Simulation summary

At the DFT (r2SCAN) level, Al$_4$AsP$_3$ (space group P$\bar{4}$3m, No. 215) shows a volume of 21.1 Å³/atom. According to DFT (LDA), fluorite-type CoSi2 (space group Fm-3m) (+2% uniaxial strain along [110]) has a volume of 12.4 Å³/atom. Experimentally, unstrained CoSi2 (Fm-3m) has a volume of 12.87 Å³/atom (diffraction). At the rSCAN level, MgAg2Zn (space group Fm-3m) shows a volume of 16.5 Å³/atom. Measurements on MgAg2Zn (Fm-3m) find a volume of 16.78 Å³/atom (diffraction). At the MACE-MPA-0 (machine-learned potential) level, Nb shows a volume of 18.2 Å³/atom. Experiment gives it a volume of 17.98 Å³/atom (diffraction).